MoN2W (P-3m1), +1.5% [1-100] uniaxial strain
functional: PBEsol
mean atomic volume: 10 Å^3/atom

In4GaAs3Sb2 (Cm), +0.8% biaxial strain in the (010) plane
functional: PET-OMAD-S+D3(BJ) (machine-learned potential)
mean atomic volume: 29 Å^3/atom

Bi4CdCuGa4 (C222), 4.5 GPa
functional: BLYP
mean atomic volume: 26 Å^3/atom

Sc2AsPO8 (I-4m2)
functional: SevenNet-0+D3(BJ) (machine-learned potential)
mean atomic volume: 11 Å^3/atom

AlAs3Ga2 (I-4m2)
functional: r2SCAN
mean atomic volume: 23 Å^3/atom

Ba2Si6Sr (P-3m1), ε_biax = +1.5% in the (10-10) plane
functional: PBEsol
mean atomic volume: 24 Å^3/atom

ZnGeN2 (P21/c)
functional: PBEsol
mean atomic volume: 12 Å^3/atom
experiment: ZnGeN2 (Pna21): volume 11.40 Å³/atom (diffraction)

Hg4S2SeTe (P3m1), P3m1-type order, 20% pairs of dissimilar atoms
functional: PBE
mean atomic volume: 30 Å^3/atom

Se5Ta2 (Cmmm)
functional: r2SCAN
mean atomic volume: 28 Å^3/atom

GeSi2O6 (C2), +3.6% biaxial strain in the (010) plane
functional: PBE
mean atomic volume: 15 Å^3/atom

O5Ta2 (Pmm2), ε_biax = +1% in the (001) plane
functional: PET-MAD-S 1.6 (machine-learned potential)
mean atomic volume: 13 Å^3/atom
experiment: unstrained O5Ta2 (Pmmm): volume 12.73 Å³/atom (diffraction)

BeCd5S3Se3 (P3m1)
functional: PBEsol
mean atomic volume: 24 Å^3/atom

AgAs4Co (P2_1/c)
functional: SevenNet-l3i5 (machine-learned potential)
mean atomic volume: 18 Å^3/atom

N2NbTa (P-6m2), +4.5% [11-20] uniaxial strain
functional: r2SCAN
mean atomic volume: 11 Å^3/atom

B2CoNi (P2_1/m)
functional: PBEsol
mean atomic volume: 8 Å^3/atom

B3P2Sb (Cmc2_1)
functional: PBEsol
mean atomic volume: 13 Å^3/atom

MgGaAlO4 (Imma), -2.4% uniaxial strain along [100]
functional: PET-OMAD-S (machine-learned potential)
mean atomic volume: 10 Å^3/atom

HfNTi (Cmmm), +1.2% [001] uniaxial strain
functional: PET-OMat-S (machine-learned potential)
mean atomic volume: 14 Å^3/atom

hcp Cu (P63/mmc), +2.25% biaxial strain in the (10-10) plane
functional: PBEsol
mean atomic volume: 12 Å^3/atom
experiment: unstrained Cu (Fm-3m): volume 11.50 Å³/atom (diffraction)

CdS2Zn (R3m)
functional: r²SCAN+rVV10
mean atomic volume: 22 Å^3/atom

AlO3Y (I4/mcm), 16 GPa
functional: PET-OMat-S (machine-learned potential)
mean atomic volume: 10 Å^3/atom
experiment: AlO3Y (P63/mmc) at ambient pressure: volume 12.34 Å³/atom (diffraction)

NbW2Mo (Pmmm), -0.5% biaxial strain in the (001) plane
functional: PET-OMat-S (machine-learned potential)
mean atomic volume: 16 Å^3/atom

GeO6SiZr (P2)
functional: PBEsol
mean atomic volume: 18 Å^3/atom

cubic perovskite PbSnO3 (Pm-3m)
functional: RPBE
mean atomic volume: 15 Å^3/atom
experiment: PbSnO3 (Fd-3m): volume 15.39 Å³/atom (diffraction)

Ta2WC3 (P-3m1)
functional: PBEsol
mean atomic volume: 11 Å^3/atom

As2Cu2O7 (C2), ε_biax = -1% in the (100) plane
functional: SevenNet-l3i5 (machine-learned potential)
remark: not the ground state
mean atomic volume: 13 Å^3/atom
experiment: unstrained As2Cu2O7 (C2/c): volume 12.40 Å³/atom (293 K, diffraction)

InPO4 (Pnma), +1.2% uniaxial strain along [010]
functional: LDA
mean atomic volume: 12 Å^3/atom
experiment: unstrained InPO4 (Cmcm): volume 11.75 Å³/atom (diffraction)

Lu2ScTl9 (P-3m1)
functional: PET-MAD-S 1.6 (machine-learned potential)
mean atomic volume: 25 Å^3/atom

wurtzite AlSb (P6_3mc), -0.75% [0001] uniaxial strain
functional: PET-OMat-S (machine-learned potential)
mean atomic volume: 30 Å^3/atom
experiment: unstrained AlSb (F-43m): volume 28.86 Å³/atom (diffraction)

B2 VRu (Pm-3m)
functional: PBE
mean atomic volume: 14 Å^3/atom
experiment: volume 13.37 Å³/atom (diffraction)

Fe2PtNi (Pmmm), -1.6% biaxial strain in the (010) plane
functional: MACE-MPA-0 (machine-learned potential)
mean atomic volume: 13 Å^3/atom

O4SiZr (Cm)
functional: r2SCAN
mean atomic volume: 23 Å^3/atom
experiment: O4SiZr (I41/amd): volume 10.94 Å³/atom (diffraction)